Computed values

NaIn(TeO3)2 (Pbca) by DFT-PBEsol -> lattice constant a 8.118 angstrom, unit-cell parameter b 13.622 angstrom, c-axis length 10.739 angstrom [measured: a = 8.265, b = 13.568, c = 10.673 Å (298 K, diffraction, on the paper's own axes)]
SnNbNi₂ (Fm3̄m, cubic) by r²SCAN0 -> lattice constant a 6.104 angstrom [measured: a = 6.179 Å (diffraction)]
Ta₂Rb₃AsS₁₁ (Cc, monoclinic) by PBE0 -> lattice constant a 14.632 angstrom, unit-cell parameter b 13.376 angstrom, c-axis length 9.847 angstrom, ∠(a, c) 97.95 °
C14 Laves phase Fe₂Nb by rev-vdW-DF2 -> lattice constant a 4.732 angstrom, c-axis length 7.798 angstrom [measured: a = 4.83, c = 7.89 Å (C14)]
diiridium trisulfide (Ir₂S₃) (Pbcn, orthorhombic) by r²SCAN+D4 -> lattice constant a 8.474 angstrom, unit-cell parameter b 6.010 angstrom, c-axis length 6.148 angstrom
manganese(II) niobate (MnNb₂O₆) (Pbcn, orthorhombic) by DFT-r2SCAN -> lattice constant a 14.393 angstrom, unit-cell parameter b 5.767 angstrom, c-axis length 5.070 angstrom [measured: a = 14.424, b = 5.761, c = 5.084 Å (diffraction, on the paper's own axes)]
Bi₂Cs₃I₆Cl₃ (P3̄m1, trigonal) by B3LYP (remark: it relaxed far from the starting structure) -> lattice constant a 8.565 angstrom, c-axis length 10.973 angstrom [measured: a = 8.244, c = 10.034 Å (trigonal layered <111> halide perovskite, 300 K, synchrotron powder XRD refinement)]
CsCl-type rhodium aluminide by DFT (LDA) -> lattice constant a 2.949 angstrom [measured: a = 2.981 Å (B2)]
delta-niobium(III) nitride by MS2 -> lattice constant a 4.397 angstrom [measured: a = 4.379 Å (diffraction)]
SnCaSiO₅ (C2/c, monoclinic) by r²SCAN+D4 -> lattice constant a 6.669 angstrom, unit-cell parameter b 8.888 angstrom, c-axis length 7.147 angstrom, ∠(a, c) 113.38 ° [measured: a = 6.668 Å (X-ray diffraction, on the paper's own axes)]
Ba₂RbP₅O₁₅ (Pc, monoclinic) by DFT-HSE06 -> lattice constant a 8.759 angstrom, c-axis length 14.038 angstrom, ∠(a, c) 128.57 °
calcite-type manganous carbonate by B3LYP -> lattice constant a 4.807 angstrom, c-axis length 15.878 angstrom [measured: a = 4.777, c = 15.664 Å (rhodochrosite)]
Cu₃Ba₂O₄Cl₂ (I4/mmm, tetragonal) by r²SCAN+rVV10 -> lattice constant a 5.490 angstrom, c-axis length 13.805 angstrom [measured: a = 5.514, c = 13.824 Å (polycrystal, 298 K, XRD Rietveld refinement)]
MnCo₂Ge (Fm3̄m, cubic) by r²SCAN+D3 -> lattice constant a 5.660 angstrom [measured: a = 5.743 Å (L2_1 full Heusler)]
erbium vanadate (ErVO₄) (I4₁/amd, tetragonal) by rev-vdW-DF2 -> lattice constant a 7.084 angstrom, c-axis length 6.250 angstrom [measured: a = 7.098, c = 6.272 Å (diffraction)]
2H-stannic sulfide (P3̄m1, trigonal) by OFR2 -> lattice constant a 3.655 angstrom, c-axis length 6.103 angstrom [measured: a = 3.649 Å (powder X-ray diffraction)]
cadmium selenochromite spinel by revPBE -> lattice constant a 10.955 angstrom [measured: a = 10.755 Å (spinel)]
rock-salt calcium monosulfide by revPBE+D3 -> lattice constant a 5.616 angstrom [measured: a = 5.689 Å (rock salt, 298 K, X-ray diffraction)]
strontium dioxide (SrO₂) (I4/mmm, tetragonal) by revPBE -> lattice constant a 3.586 angstrom, c-axis length 7.044 angstrom [measured: a = 5.03 Å (CaC2 type, larger face-centred tetragonal cell)]
antifluorite Rb2O (Fm-3m) by DFT-r2SCAN -> lattice constant a 6.753 angstrom [measured: a = 6.74 Å (fluorite, X-ray diffraction)]
full-Heusler InTiNi₂ by r²SCAN+rVV10 -> lattice constant a 6.045 angstrom [measured: a = 6.098 Å (X-ray diffraction)]
RbCoF3 (Pm-3m) by HSE06+D3 -> lattice constant a 4.107 angstrom [measured: a = 4.141 Å]
aluminium arsenide (AlAs) by LAK -> lattice constant a 5.732 angstrom [measured: a = 5.661 Å (zincblende, 298 K)]
AlTa₄C₃ (P6₃/mmc, hexagonal) by revPBE -> lattice constant a 3.113 angstrom, c-axis length 24.767 angstrom [measured: a = 3.11, c = 24.12 Å (α (413 MAX phase))]